First-principles data

Within hybrid DFT (HSE06), Ge9C (R3m, rhombohedral) (+1.6% strain applied along the [0001] axis) is found to have a volume of 21 Å^3/atom.
Ge7Sn (Cm) was studied in SevenNet-0 (machine-learned potential), where its volume equals 25 Å^3/atom.
NbWSSe3 (P3m1, trigonal) (biaxially strained by -1.6% in the (0001) plane) was studied in BEEF-vdW, where its volume equals 22 Å^3/atom.
InGaBi2S2 (Cm) was studied in HSE06+D3(BJ), where its volume equals 26 Å^3/atom.
AgZnGaTe3 (P1, triclinic) was studied in hybrid DFT (HSE06), where its volume equals 30 Å^3/atom.
IrCu (Pm-3m, cubic) was studied in DFT (r2SCAN), where its volume equals 13 Å^3/atom.
SrAg2GeS3Se (P1, triclinic) was studied in MS0, where its volume equals 24 Å^3/atom.
KGaGe (P63/mmc, hexagonal) was studied in BEEF-vdW, where its volume equals 30 Å^3/atom.
Within DFT (LDA), Ca2BiBr (R-3m, rhombohedral) (+2% strain applied along the [0001] axis) is found to have a volume of 31 Å^3/atom.
Within PET-OMat-S (machine-learned potential), A15 Mo3Ir (-2% strain applied along the [111] axis) is found to have a volume of 15 Å^3/atom.
rutile-type zirconia (P42/mnm, tetragonal) (biaxially strained by +3% in the (001) plane) was studied in MS-PBEl, where its volume equals 14 Å^3/atom. In the lab, unstrained ZrO2 (P21/c) shows a volume of 11.72 Å³/atom (diffraction).
Within hybrid DFT (HSE06), CuAgGa4As2S4 (C222) is found to have a volume of 21 Å^3/atom.